At the PBEsol level, Co4CuAgAl2 (Cmmm) (+1.5% biaxial strain in the (001) plane) shows a density of states N(E) averaged over approximately E_F ± 0.2 eV of 1.293 states/eV per atom, a spin polarization P close to the Fermi level of -74.39 %, a largest single-site spin moment (m_max) of 1.111 μB, a ΔE vs. the undeformed cell of 3.837 meV per atom and a mean in-plane stress σ_∥ (positive = tensile) of 3.308 GPa.
At the TASK level, FeRh2In (#123) (at p = 6 GPa) shows a density of states N(E) averaged over approximately E_F ± 0.2 eV of 0.563 states/eV per atom, a mean Fermi speed of 3.376 10⁵ m/s, a spin polarization P close to the Fermi level of -46.14 % and a largest single-site spin moment (m_max) of 3.575 μB.
According to LDA, PbNb2GaSb2 (#115) (in the GeNb2GaSb2 lattice) has a density of states N(E) averaged over approximately E_F ± 0.2 eV of 0.352 states/eV per atom.
According to BEEF-vdW, TiNi4Ga (#65) (in the ScNi4Ga lattice) has a density of states N(E) averaged over approximately E_F ± 0.2 eV of 0.954 states/eV per atom.
At the HSE06 level, YScCTe (P-3m1) (on the lattice of YScCSe) shows a density of states N(E) averaged over approximately E_F ± 0.2 eV of 0.097 states/eV per atom.
According to r2SCAN, Au2Ag2SnSb (I4mm) (on the lattice of Au2Cu2SnSb) has a density of states N(E) averaged over approximately E_F ± 0.2 eV of 0.276 states/eV per atom.
According to optB88-vdW, Al5P2As2Bi (#160) (under biaxial strain of -0.5% in the (0001) plane) has a density of states N(E) averaged over approximately E_F ± 0.2 eV of 0.079 states/eV per atom, a ΔE vs. the undeformed cell of 0.523 meV per atom and a mean in-plane stress σ_∥ (positive = tensile) of -0.687 GPa.
At the HSE06 level, L12 CoPt3 (applied [110]–[001] shear of +2.4%) shows a density of states N(E) averaged over approximately E_F ± 0.2 eV of 0.500 states/eV per atom, a spin polarization P close to the Fermi level of 0.43 %, a largest single-site spin moment (m_max) of 2.485 μB, a ΔE vs. the undeformed cell of 3.017 meV per atom and a tangential stress of 2.790 GPa. When unstrained CoPt3 (Pm-3m) is measured, the ordered moment is 1.64 μB (for Co, polarized neutron diffraction).